Simulation summary

We ran PET-MAD-S 1.6 (machine-learned potential) on ordered CsCaP0.5As0.5 (No. 99) and found that its average volume per atom is 36 Å3/atom.
When K2LiAlH6 (Fm-3m) (at 3 GPa) is calculated with r2SCAN, the average volume per atom is 11 Å3/atom.
We ran r2SCAN on Cs2Rb2CdP2 (R-3m) and found that its average volume per atom is 43 Å3/atom.
When AsSe4SF (P1) is calculated with HSE06+D3(BJ), the average volume per atom is 24 Å3/atom.
When SrAgSi (I-4m2) is calculated with PBEsol, the average volume per atom is 24 Å3/atom.
When MgSn5 (No. 189) is calculated with HSE06, the average volume per atom is 26 Å3/atom.
We ran HSE06 on ordered Cd0.6Zn0.4S0.2Te0.8 (No. 8) ((010) in-plane biaxial strain of -1.2%) and found that its average volume per atom is 30 Å3/atom.
When La3SbBiAs (No. 15) is calculated with HISS+SOC, the average volume per atom is 34 Å3/atom.
When ordered Mg0.75Zn0.25O (No. 123) (uniaxial strain ε = -4.5% along [100]) is calculated with PET-MAD-S 1.6 (machine-learned potential), the average volume per atom is 9 Å3/atom.
We ran r2SCAN on AlGeTe2 (R-3m) and found that its average volume per atom is 26 Å3/atom.
When Tl2YbCl4 (No. 139) is calculated with rMS-RPBEl, the average volume per atom is 34 Å3/atom.
We ran PET-MAD-S 1.6 (machine-learned potential) on KZn2AlS4 (No. 121) and found that its average volume per atom is 22 Å3/atom.
We ran r2SCAN+D3(BJ)-ATM on Ca2In2S5 (No. 164) ((0001) in-plane biaxial strain of +0.8%) and found that its average volume per atom is 25 Å3/atom.
When In3Ga2N4As (No. 160) (uniaxial strain ε = +1.5% along [0001]) is calculated with r2SCAN, the average volume per atom is 16 Å3/atom.
We ran r2SCAN+rVV10 on MgZn5CdSe7 (No. 8) and found that its average volume per atom is 24 Å3/atom.
We ran r2SCAN on ordered Hg0.5Zn0.5Se0.5Te0.5 (No. 156) and found that its average volume per atom is 29 Å3/atom.
When HfMgAl2 (P4/mmm) is calculated with PET-OMat-S (machine-learned potential), the average volume per atom is 18 Å3/atom.
We ran PET-OMAD-S (machine-learned potential) on ordered AlP0.6As0.4 (No. 44) (under an applied pressure of 4 GPa) and found that its average volume per atom is 20 Å3/atom.
When Ag3PdNi (No. 10) (under an applied pressure of 8 GPa) is calculated with EAM (force field), the average volume per atom is 15 Å3/atom.
When Y3Ag2Ga (P4/mmm) is calculated with HSE12s, the average volume per atom is 24 Å3/atom.
We ran LDA on ordered GeS0.2Se0.2Te0.6 (No. 8) ((001) in-plane biaxial strain of +2%) and found that its average volume per atom is 24 Å3/atom.
When Hf2VMo2 (No. 166) is calculated with r2SCAN, the average volume per atom is 17 Å3/atom.
When ordered PbS0.8Te0.2 (No. 166) ((11-20) in-plane biaxial strain of -1%) is calculated with PBE0, the average volume per atom is 28 Å3/atom.
When CsO4Br (No. 141) is calculated with SG4, the average volume per atom is 21 Å3/atom. Experimentally, it has a volume of 20.42 Å³/atom (diffraction).